Formula & Symmetry & Case & Functional & Result & measured \\
\hline
Zr$_{4}$Cd$_{2}$O(100) & C2/m & - & r2SCAN meta-GGA & surface energy 1.4 J/m2 & - \\
Y24Al7MoO48 & P1 & - & r2SCAN meta-GGA & shear modulus 69 GPa; Young's modulus 179 GPa & - \\
Zn$_{2}$SiTe$_{4}$ & I$\bar{4}$2m & - & r2SCAN+rVV10 & formation energy -0.3 eV/atom & - \\
PtSc$_{7}$W$_{12}$O$_{48}$ & P1 & - & r2SCAN meta-GGA & density 4.66 g/cm³; energy above competing phases 28 meV/atom; cohesive energy 6.55 eV/atom & - \\
ScAl$_{3}$ & P6$_{3}$/mmc & - & r2SCAN meta-GGA & bulk modulus 89 GPa & ScAl3 (L12 ordered cubic, Pm-3m): bulk modulus = 91.5 GPa (298 K) \\
Hf$_{3}$GeN$_{2}$ & P6$_{3}$/mmc & - & r2SCAN meta-GGA & surface energy of the lowest termination of the easiest face at the N-rich limit 1.56 J/m² & - \\
HfTa2AlC2 & P63/mmc & - & r2SCAN meta-GGA & density 11.94 g/cm³; energy above competing phases 2 meV/atom; cohesive energy 7.62 eV/atom; states at Fermi level 0.25 per eV per atom & - \\
Cu4CdZnGe2S8 & P-42m & - & r2SCAN meta-GGA & bulk modulus 80 GPa & - \\
PdIn31Te16Se32 & P1 & (11-1) surface & r2SCAN+rVV10 & surface energy 0.4 J/m2 & - \\
Hg7Zn24SnSe32 & Cm & - & HSEsol & formation energy -0.7 eV/atom & - \\
trirutile-type MgTa$_{2}$O$_{6}$ & - & - & HSE06 hybrid DFT & calculated band gap 4.5 eV & optical gap = 4.28 eV (at an unstated temperature, from the absorption edge in transmission, on a single crystal) \\
CsCl-type LaTl(321) & - & - & r2SCAN+rVV10 & surface energy 0.9 J/m2 & - \\
Tl$_{2}$BiAs & I$\bar{4}$2d & - & r2SCAN+rVV10 & density 8.24 g/cm³; energy above competing phases 198 meV/atom; cohesive energy 2.42 eV/atom; states at Fermi level 0.12 per eV per atom & - \\
Zr$_{2}$TiC$_{3}$(10$\bar{1}$2) & P$\bar{3}$m1 & - & r2SCAN meta-GGA & adsorption energy of O by r2SCAN -0.48 eV & - \\
Ga$_{4}$SnSb$_{2}$Te(102) & I$\bar{4}$2m & - & r2SCAN+rVV10 & surface energy 0.7 J/m2 & - \\
NiGaSn & F$\bar{4}$3m & - & r2SCAN meta-GGA & shear modulus 45 GPa; Young's modulus 118 GPa & - \\